## Cs3Bi2I6Br3 (#164), I-site Te (Te(I))
the study of a defect (r2SCAN+rVV10, against HSE06's band edges) results
formation energy of the defect with the Fermi level at mid-gap, under growth conditions that favour it: 1.42 eV

## MgZr2In5 (#123)
r²SCAN results
formation energy: -0.33 eV atom⁻¹

## Li2GeTeO6 (R3)
HSE results
computed band gap Eg: 5.41 eV
experimental value: band gap = 4.65 eV (powder, diffuse reflectance)

## Rb3In2Bi3 (#63)
r2SCAN+rVV10 results
formation energy: -0.43 eV atom⁻¹

## FeSi-type RuSi (#198), (100) slab
r²SCAN results
workfunction: 4.61 eV

## Y2Fe2Ga2C (#12)
r²SCAN results
volume: 16.8 Å³/atom

## MoSb2O4(TeO3)2 (#15)
r2SCAN+rVV10 results
net spin moment: 0.00 μB/atom

## NbCoB2 (Pnma), (210) surface
the study of adsorption in HSE06 (starting from r2SCAN's structures) results
hybrid-DFT (HSE06) adsorption energy for *H: -1.00 eV
hybrid-DFT (HSE06) adsorption energy for *N: -1.46 eV
difference in adsorption energies (H minus N) at the HSE06 level: 0.46 eV

## Sn2Te3 (#166)
vdW-DF3-opt2 results
volume: 31.4 Å³/atom

## scheelite-type BaMoO4 (#88), (001) slab
r2SCAN+U+rVV10 results
surface energy per unit area: 0.56 J m-2

## ZnTe (F-43m)
derived from HSE06, and from the study of doping limits (r2SCAN, against HSE06's band edges) results
width of the Fermi-level window between the doping limits: 2.44 eV

## ZnSnO2 (#12)
r²SCAN results
elastic shear modulus: 16 GPa
Young's modulus E: 43 GPa

## ZnH2C4O4 (#15)
r²SCAN results
B0: 16 GPa

## Ba5Nb5O17 (#71)
GGA-PBEsol results
net spin moment: 0.00 μB/atom

## KMgAsO4 (#4)
TASK results
computed direct–fundamental bandgap difference (TASK): 0.00 eV

## Pd6AgHg5 (P2/m)
r2SCAN+rVV10 results
volume: 16.9 Å³/atom